Calculated properties

r²SCAN+DMFT at 600 K, paramagnetic run on GaNiY3S7 [P63, no. 173] finished: max. local √⟨m_z²⟩ (DMFT) = 1.81 μ_B, largest long-lived local moment along one axis in paramagnetic DMFT = 1.72 μ_B, paramagnetic DFT+DMFT gap = 2.46 eV
PBEsol+DMFT at 600 K, paramagnetic run on V8BaO16 [P-1, no. 2] finished: max. local √⟨m_z²⟩ (DMFT) = 2.18 μ_B, largest long-lived local moment along one axis in paramagnetic DMFT = 1.93 μ_B, paramagnetic DFT+DMFT gap = 0.37 eV
r²SCAN+DMFT at 600 K, paramagnetic run on VCa2O3 [P-3m1, no. 164] finished: max. local √⟨m_z²⟩ (DMFT) = 2.99 μ_B, largest long-lived local moment along one axis in paramagnetic DMFT = 2.91 μ_B, paramagnetic DFT+DMFT gap = 3.4 eV
r²SCAN+DMFT at 600 K, paramagnetic run on ζ-dimanganese nitride [Pbcn, no. 60] finished: max. local √⟨m_z²⟩ (DMFT) = 3.51 μ_B, calculated paramagnetic-phase band gap from dynamical mean-field theory = 0.0 eV
PBEsol+DMFT at 600 K, paramagnetic run on cubic Mn7SrO12 finished: max. local √⟨m_z²⟩ (DMFT) = 4.03 μ_B, largest long-lived local moment along one axis in paramagnetic DMFT = 3.95 μ_B, calculated paramagnetic-phase band gap from dynamical mean-field theory = 0.0 eV
r²SCAN+DMFT at 600 K, paramagnetic run on ZnNi9O10 [P-1] finished: max. local √⟨m_z²⟩ (DMFT) = 1.91 μ_B, largest long-lived local moment along one axis in paramagnetic DMFT = 1.88 μ_B, paramagnetic DFT+DMFT gap = 4.6 eV
r²SCAN+DMFT at 600 K, paramagnetic run on VHfO4 [C2/m, no. 12] finished: max. local √⟨m_z²⟩ (DMFT) = 1.54 μ_B, largest long-lived local moment along one axis in paramagnetic DMFT = 1.00 μ_B
PBEsol+DMFT at 600 K, paramagnetic run on Mo2MgLa4O12 [P-1, no. 2] finished: max. local √⟨m_z²⟩ (DMFT) = 1.64 μ_B, largest long-lived local moment along one axis in paramagnetic DMFT = 0.89 μ_B, paramagnetic DFT+DMFT gap = 0.37 eV
PBEsol+DMFT at 600 K, paramagnetic run on Fe2Cs3F9 [P63/mmc, no. 194] finished: max. local √⟨m_z²⟩ (DMFT) = 4.82 μ_B, largest long-lived local moment along one axis in paramagnetic DMFT = 4.81 μ_B
r²SCAN+DMFT at 600 K, paramagnetic run on potassium tetrafluoroargentate(II) [P21/c, no. 14] finished: max. local √⟨m_z²⟩ (DMFT) = 0.95 μ_B, largest long-lived local moment along one axis in paramagnetic DMFT = 0.88 μ_B, paramagnetic DFT+DMFT gap = 4.3 eV
r²SCAN+DMFT at 600 K, paramagnetic run on Li2AgF4 [C2/c] finished: max. local √⟨m_z²⟩ (DMFT) = 0.95 μ_B, largest long-lived local moment along one axis in paramagnetic DMFT = 0.89 μ_B, paramagnetic DFT+DMFT gap = 5.1 eV
r²SCAN+DMFT at 600 K, paramagnetic run on Li2RuO3 [C2/m] finished: max. local √⟨m_z²⟩ (DMFT) = 1.59 μ_B, largest long-lived local moment along one axis in paramagnetic DMFT = 0.62 μ_B, calculated paramagnetic-phase band gap from dynamical mean-field theory = 0.0 eV [experiment: Li2RuO3 (monoclinic dimerized honeycomb (valence bond crystal), P21/m): band gap 0.11 eV (single crystal, 300 K, infrared reflectance with Tauc-Lorentz fit)]
r²SCAN+DMFT at 600 K, paramagnetic run on V4Cs2O9 [I-42d, no. 122] finished: max. local √⟨m_z²⟩ (DMFT) = 1.58 μ_B, largest long-lived local moment along one axis in paramagnetic DMFT = 0.98 μ_B
r²SCAN+DMFT at 600 K, paramagnetic run on Ni4Cs7F15 [P21/c, no. 14] finished: max. local √⟨m_z²⟩ (DMFT) = 1.95 μ_B, largest long-lived local moment along one axis in paramagnetic DMFT = 1.94 μ_B
r²SCAN+DMFT at 600 K, paramagnetic run on CaV2O5 [Pmmn] finished: max. local √⟨m_z²⟩ (DMFT) = 1.56 μ_B, largest long-lived local moment along one axis in paramagnetic DMFT = 0.99 μ_B, paramagnetic DFT+DMFT gap = 1.2 eV
PBEsol+DMFT at 600 K, paramagnetic run on manganese metagermanate ilmenite finished: max. local √⟨m_z²⟩ (DMFT) = 4.87 μ_B, largest long-lived local moment along one axis in paramagnetic DMFT = 4.85 μ_B, paramagnetic DFT+DMFT gap = 3.81 eV